{"compound": "cubic Cr₂FeMo", "space_group": "Fm3̄m", "system": "on the lattice of V2MoFe", "method": "PBEsol+DMFT", "calculated band gap [eV]": 0.00}
{"compound": "orthorhombic In₂STe₂", "space_group": "Imm2", "method": "HSE", "calculated band gap [eV]": 1.90}
{"compound": "GaAl2N3", "space_group": "I4/mmm", "system": "at 10 GPa", "method": "r²SCANh", "calculated band gap [eV]": 4.39, "measured": "GaAl2N3 (alloy, P63mc): band gap 4.87 eV (film, optical transmittance and reflectance)"}
{"compound": "tetragonal HfInTiZn", "space_group": "P4mm", "system": "-1.2% biaxial strain in the (001) plane", "method": "rev-vdW-DF2", "calculated band gap [eV]": 0.00}